Simulation summary

## GeSb₂Se₄, 2D sheet, double layer, interlayer rotation 180°, Se–Se eclipsed across the interface
DFT-LDA results
remark: doubtful
work function: 5.83 eV

## BiSbS₃, 2D sheet, bilayer, parallel stacking, S over S
PBE+D3(BJ) results
remark: doubtful
electron affinity: 5.26 eV

## NiSO, 2D sheet
rev-vdW-DF2 results
length of lattice vector a: 3.067 angstrom
⟨d_NN⟩: 2.045 angstrom
vertical height h between the lowest and highest atoms: 2.146 angstrom

## hexagonal LuAuGe in P6₃mc, No. 186
optB88-vdW results
density of states within about 0.4 eV of the Fermi energy: 0.161 states/eV per atom

## triclinic Y₂TaNbO₈ in P1, No. 1, m/n superlattice, m = 1, n = 1
PW91 results
electron effective mass m*: 1.78 m_0

## SbAsFeGaO6 in R3, 2 + 2 superlattice
DFT (PBE) results
remark: not the ground state
max. atomic spin moment m_s: 3.727 μ_B

## Au2AgIn in Pmm2
PBE+D4 results
computed E_gap: 0.00 eV

## ScGe2SbS5, sheet, two layers, turned 180°, S over S
rVV10 results
adhesion energy between the two layers: 0.246 J/m2

## tetragonal Pb₂TeSe in P4/nmm, No. 129
SevenNet-l3i5 (machine-learned potential) results
volume per atom: 32.8 A^3/atom

## LaLuGeI₂, 2D sheet, 2L, θ = 180°, I atop Ge
PBE+D3(BJ) results
length of lattice vector a: 4.274 angstrom
⟨d_NN⟩: 3.025 angstrom
vertical height h between the lowest and highest atoms: 17.79 angstrom
vertical separation of the two layer centers: 10.56 angstrom

## rhombohedral Cs₂Cd₂Br₃Cl₃ in R3̄m, No. 166, m/n superlattice, m = 1, n = 1
r2SCAN meta-GGA results
electron effective mass m*: 0.22 m_0

## WMoS4 in P-6m2
GFN1-xTB (tight binding) results
remark: doubtful: it relaxed to a cell whose proportions differ from the given one's by over 8%
volume per atom: 17.3 A^3/atom

## orthorhombic BaEuCoAgAs₂ in Pmm2, No. 25, m/n superlattice, m = 1, n = 1
MACE-MPA-0 (machine-learned potential) results
bulk modulus K: 50 GPa

## Al2InGaP2As2 in R3m, 2 + 2 superlattice
DFT (PBE) results
hole eff. mass (directional harmonic avg.): 0.236 m_0

## monoclinic GaAlSbAs in Cm, No. 8, m/n superlattice, m = 4, n = 4
DFT (PBEsol) results
computed E_gap: 0.57 eV

## Li2GaSb in Fm-3m
HSE06 hybrid DFT results
computed E_gap: 0.18 eV

## orthorhombic InGaAl₄P₂As₄ in Pmm2, No. 25, m/n superlattice, m = 2, n = 2
DFT (PBE) results
E_form: -0.44 eV atom⁻¹

## hexagonal FeNiSeTe in P6̄m2, No. 187, m/n superlattice, m = 4, n = 4
DFT (PBE) results
ρ: 7.671 g/cc
⟨d_NN⟩: 2.525 angstrom
length of lattice vector a: 3.928 angstrom
cell parameter along the c axis: 20.81 angstrom
average bond length from Fe to its 8 closest atoms: 2.610 angstrom
average bond length from Ni to its 8 closest atoms: 2.614 angstrom

## monoclinic HfZrN₂ in C2/m, No. 12
WC results
volume per atom: 11.7 A^3/atom

## PtSeTe, 2D sheet, double layer, interlayer rotation 180°, Te–Te eclipsed across the interface
PBE+D3(BJ) results
adhesion energy between the two layers: 0.579 J/m2

## monoclinic Nb₂W₄IrPt in Pm, No. 6
DFT-LDA results
density of states within about 0.4 eV of the Fermi energy: 0.992 states/eV per atom

## MoS₂, 2D sheet, 2L, θ = 180°, S-over-hollow registry
HSE06 hybrid DFT results
ionisation energy: 5.87 eV

## tetragonal ScAlN₂ in P4/mmm, No. 123
SevenNet-0 (machine-learned potential) results
volume per atom: 10.1 A^3/atom

## HfNbN2 in P-6m2
DFT (PBE) results
density of states within about 0.4 eV of the Fermi energy: 0.358 states/eV per atom

## monoclinic InAlGaN₂Sb in Cm, No. 8, m/n superlattice, m = 2, n = 2
MACE-MPA-0 (machine-learned potential) results
E_form: -0.33 eV atom⁻¹

## MoTe₂, 2D sheet, 2L, θ = 180°, Te-over-hollow registry
DFT (PBEsol) results
ionisation energy: 4.88 eV

## HfSe2, sheet
PBE0@PBE results
computed E_gap: 1.98 eV

## tetragonal Ba₂SnGeO₆ in P4/mmm, No. 123, m/n superlattice, m = 2, n = 2
MACE-MPA-0 (machine-learned potential) results
volume per atom: 13.7 A^3/atom

## tetragonal Li₄In₂SbAs in P4/mmm, No. 123, m/n superlattice, m = 1, n = 1
PBE+D3 results
volume per atom: 18.5 A^3/atom

## NiBr2, sheet, two layers, parallel, Br over a deeper Br
DFT-LDA results
ionisation energy: 6.04 eV

## B2 CuPd in Pm-3m, 1 + 1 superlattice
DFT-LDA results
volume per atom: 12.6 A^3/atom
experiment: CuPd (Pm-3m): volume 13.34 Å³/atom (diffraction)

## Cs2Ta2Se3S3 in P3m1, 2 + 2 superlattice
r2SCAN meta-GGA results
E_form: -1.27 eV atom⁻¹